Calculations on samarium bismuth tungsten oxide (SmBiW2O9) [Pnma] with HSE06+D3 (remark: 4f levels left out) yield a computed band gap of 4.33 eV.
With HISS, we obtain for KEuPSe4 [P21/m] (structure from r2SCAN with the rVV10 vdW correction) a computed band gap of 2.17 eV. Measurements on it find a band gap of 1.88 eV.